First-principles data

When MoSeTe (space group P63mc) is calculated with PBE+D3(BJ), the a-axis length is 3.386 Å and the length of lattice vector c is 13.17 Å.
When Au_Ge (site 1 of 2) in monoclinic SnGe2SeTe2 (space group #8) (1/8 substitution) is calculated with DFT (r2SCAN), the a-axis length is 7.895 Å, the b is 4.189 Å, the length of lattice vector c is 10.33 Å, the average distance from the impurity site to the 6 nearest atoms is 3.041 Å and the atomic volume change ΔΩ/Ω0 is 0.293 %.
We ran DFT (r2SCAN) on monoclinic ordered Mg0.5Zn0.5O (space group #6) and found that its a-axis length is 4.538 Å, its b is 3.232 Å and its length of lattice vector c is 9.674 Å.
When NiAs-type TiS is calculated with DFT (PBE), the a-axis length is 3.257 Å, the length of lattice vector c is 6.468 Å, the density is 4.466 g/cm^3, the average distance from each atom to its closest neighbor is 2.480 Å and the shortest interatomic contact is 2.480 Å. Experiment gives it a = 3.299, c = 6.38 Å (diffraction) and a density of 4.46 g/cm³.
When Ga_Si (site 3 of 3) in tetragonal Si5CGe4 (space group #119) (20% Ga doping) is calculated with DFT (PBE), the a-axis length is 3.733 Å, the length of lattice vector c is 27.95 Å, the average distance from the impurity site to the 4 nearest atoms is 2.492 Å and the atomic volume change ΔΩ/Ω0 is 1.574 %.
We ran DFT (r2SCAN) on cubic CsI (space group #225) and found that its a-axis length is 7.798 Å, its density is 3.639 g/cm^3, its average distance from each atom to its closest neighbor is 3.899 Å and its shortest interatomic contact is 3.899 Å. In experiments on it, a = 7.66 Å (β, rock-salt). In experiments on CsI (Pm-3m), the density is 4.51 g/cm³ (298 K, unactivated).
We ran DFT (PBE) on cubic TiPtSi (space group #216) and found that its a-axis length is 5.895 Å.
We ran DFT (PBEsol) on O substituting for N (site 1 of 2) in beta-Si3N4 (space group P63/m) (1 in 24) and found that its a-axis length is 7.588 Å, its length of lattice vector c is 2.950 Å, its average distance from the impurity site to the 3 nearest atoms is 1.801 Å and its atomic volume change ΔΩ/Ω0 is 0.372 %.
When trigonal Mg3H4O5 (space group #164) is calculated with PBE+D3(BJ), the a-axis length is 3.090 Å and the length of lattice vector c is 11.88 Å.
We ran DFT (PBEsol) on tetragonal CrSi2 (space group #139) and found that its a-axis length is 3.053 Å and its length of lattice vector c is 7.477 Å.
We ran DFT (PBEsol) on Pr substituting for Mn in MnZnO3 (space group R32) (1 in 8) and found that its a-axis length is 5.073 Å, its length of lattice vector c is 13.34 Å, its average distance from the impurity site to the 6 nearest atoms is 2.207 Å and its atomic volume change ΔΩ/Ω0 is 3.778 %.
When orthorhombic In2GaAsSb2 (space group #31) is calculated with DFT (PBEsol), the a-axis length is 4.417 Å, the b is 13.26 Å and the length of lattice vector c is 6.221 Å.